Computed values

Compound  Symmetry  Case  experimental value  Functional  Remark  Result
scandium gallium aluminum nitride Sc2GaAl3N6  P4mm, No. 99  aluminum-site cobalt (site 3 of 3), 1 of 12 replaced  -  OFR2  doubtful: it includes the strain energy of another functional's geometry  substitution energy 2.92 eV
strontium tin selenide SrSn2Se3  P-3m1, No. 164  (10-10) surface, 3.7 Å thick film  -  WC  -  electron affinity 4.09 eV
Lu-Au-In compound LuAuIn  P31m, No. 157  -  -  HSE06  -  density of states within about 0.4 eV of the Fermi level 0.253 states/eV per atom
Mg-La-Co compound MgLa2Co2  Immm, No. 71  (010) surface, 11.4 Å thick film  -  PBEsol  -  density of states within about 0.2 eV of the Fermi level 0.901 states/eV per atom
Ba-Pt-Al compound Ba2PtAl  R3m, No. 160  (11-20) surface, 8.9 Å thick film  -  LDA  -  work function 2.77 eV
Sc3Pt7Si4  P-1  Zr substituting for Sc (16-fold site), 1 in 6  -  HSE06  -  density of states within about 0.4 eV of the Fermi level 0.359 states/eV per atom
B2 cobalt monosilicide  -  silicon-site indium, 1 of 16 replaced  -  PBEsol+DMFT  -  largest lasting moment of a d shell in the paramagnet 0.194 μB; largest instantaneous moment of a d shell 1.325 μB
Cr3Si-type SnMo3  -  -  -  r²SCAN  -  density of states within about 0.4 eV of the Fermi level 0.552 states/eV per atom
titanium iridium germanide TiIrGe  Pnma, No. 62  -  -  r²SCAN  -  formation energy -0.78 eV/atom
Co4Pt5Ni4  P-1  Fe substituting for Co, 1 in 8  -  PBEsol  -  density of states within about 0.4 eV of the Fermi level 1.159 states/eV per atom; spin polarisation near the Fermi level -50.94 %; net spin moment of the cell 24.3 μB; largest spin moment on one atom 2.898 μB
PdCaBN  P4/nmm, No. 129  -  -  PET-MAD-S 1.6 (machine-learned potential)  without LO-TO splitting  highest zone-center phonon 1370 cm-1
GaAl3In2P4As2  C2, No. 5  -  -  HSE06  -  transverse speed of sound in a polycrystal 3.297 km/s; elastic Debye temperature 384.4 K
LaPd2Al3  P6/mmm  neutral Pd-on-Al antisite, 36-atom cell  -  r²SCAN  -  mean outward shift of the defect site's first shell of neighbours 0.021 Å; largest shift of a host atom 0.129 Å
AlRbSbH  R3m, No. 160  (11-20) surface, 8.7 Å thick film  -  LDA  -  calculated band gap 1.13 eV
Pd-Ni compound Pd3Ni  I4/mmm, No. 139  -  -  PET-OMat-S (machine-learned potential)  -  bulk modulus 158 GPa
Sn3TeSeS2  P-1, No. 2  -  -  LDA  doubtful: it includes the strain energy of another functional's geometry  energy of mixing from Sn3Te2S2 and Sn3Se2S2 in the C2/m structure 7.387 meV/atom
LaBaNO  Pca2_1, No. 29  -  -  r²SCAN+D3(BJ)  doubtful: it relaxed to a cell whose proportions differ from the given one's by over 8%  volume 23.1 Å³/atom
Au-Ag compound Au3Ag4  C2/m, No. 12  (100) surface, 12.3 Å thick film  -  HSE06  doubtful: it includes the strain energy of another functional's geometry  surface energy 0.96 J/m2
Zn3AsBr2I  Pm, No. 6  neutral antisite iodine on the bromine sublattice (2-fold site), vs. pure elements, 28 atoms/cell  -  r²SCAN  -  formation energy 0.50 eV
marcasite-type ruthenium dinitride  -  ruthenium-site lithium, 1 of 8 replaced  -  AM05  doubtful: it includes the strain energy of another functional's geometry  substitution energy -0.47 eV
D024 Pd3Ti  -  titanium-site antimony (site 2 of 2), 1 of 12 replaced  -  PBEsol  -  density of states within about 0.4 eV of the Fermi level 0.441 states/eV per atom
lanthanum copper oxide LaCuO3  R-3c, No. 167  lanthanum-site hafnium, 1 of 8 replaced  -  r²SCAN+SOC  doubtful: it includes the strain energy of another functional's geometry  substitution energy 0.33 eV
mercury aluminum gallium selenide HgAlGaSe2  C2/m, No. 12  -  -  HSE06  doubtful: it includes the strain energy of another functional's geometry  energy of mixing from HgGa2Se2 and HgAl2Se2 in the C2/m structure -13.23 meV/atom
Al2MgSe2S2  C2, No. 5  -  -  GW (G₀W₀@HSE06)  -  calculated band gap 4.48 eV
Hg2Zn2S3Te  P3m1  (11-20) surface, 4.0 Å film  -  MACE-MPA-0 (machine-learned potential)  -  surface energy 0.07 J/m2
barium copper arsenide BaCuAs  I4_1md, No. 109  (110) surface, 7.8 Å thick film  -  HSE06  -  surface energy 0.58 J/m2
Y-Pd-Ag compound Y2PdAg  P4/mmm, No. 123  neutral antisite palladium on the yttrium sublattice, supercell of 32 atoms  -  HSE06  -  density of states within about 0.4 eV of the Fermi level 0.552 states/eV per atom
Ge2SSe  Pmc21  -  Ge2SSe (alloy, Pnma): smallest direct gap 1.38 eV (polarised absorption and photoreflectance)  LDA  -  calculated smallest direct gap 0.947 eV
Ba2ThAg2Se5  C2/m  (010) surface, 8.7 Å film  -  r²SCAN  -  electron affinity 3.11 eV
Pt-Cu compound PtCu6  R-3, No. 148  (11-20) surface, 10.2 Å thick film  -  PBEsol  -  surface energy 1.88 J/m2
ordered GaP0.5As0.5  P3m1, No. 156  -  GaP0.5As0.5 (alloy, F-43m): band gap 2.05 eV  LDA  -  calculated widest gap near the Fermi level 0.707 eV; calculated gap between filled and empty levels 0.707 eV
Nb-Pd compound NbPd  C2/m, No. 12  (100) surface, 18.1 Å thick film  -  r²SCAN  -  mean distance to the nearest neighbour 2.684 Å; distance between the film's outermost nuclei 15.80 Å; shortest distance between two atoms 2.676 Å